Simulation summary

HfTe5 (Cmcm, #63), -1% biaxial strain in the (010) plane by PBE+D3(BJ) => mean atomic volume 31.2 Å³/atom; vs lab value: unstrained HfTe5 (Cmcm): volume 32.95 Å³/atom (diffraction)
B3AlN3As (P3m1, #156) by r²SCAN => mean atomic volume 9.0 Å³/atom
Ni2CoMn (Pmmm, #47), -0.5% uniaxial strain along [100] by PBEsol => mean atomic volume 10.6 Å³/atom
Cu3Co (Pmmm, #47), +1% biaxial strain in the (001) plane by PBE => mean atomic volume 11.8 Å³/atom
Ni8Tm3Si4 (P6_3mc, #186) by PBE => mean atomic volume 14.0 Å³/atom
Fe2CuNi5 (Pmmm) by PBE => mean atomic volume 11.3 Å³/atom
InAl2Ga3N3P3 (P31m, #157), -1.5% biaxial strain in the (11-20) plane by MS2 => mean atomic volume 15.8 Å³/atom
cubic perovskite MgKF3, +1.5% uniaxial strain along [110] by PBEsol => mean atomic volume 12.8 Å³/atom; vs lab value: unstrained MgKF3 (Pm-3m): volume 12.67 Å³/atom (diffraction)
NbNaN2 (R-3m, #166), +1% uniaxial strain along [1-100] by PBE => mean atomic volume 12.2 Å³/atom
MoWSe3Te (P3m1, #156), -1.5% uniaxial strain along [1-100] by SevenNet-l3i5+D3(BJ) (machine-learned potential) => mean atomic volume 21.0 Å³/atom
CoMn3Pr2Ge4 (P-4m2, #115) by PBE => mean atomic volume 17.7 Å³/atom
AgO (P4_2/mmc, #131), +1.6% biaxial strain in the (001) plane by PBEsol => mean atomic volume 14.5 Å³/atom; vs lab value: unstrained AgO (C2/c): volume 13.33 Å³/atom (diffraction)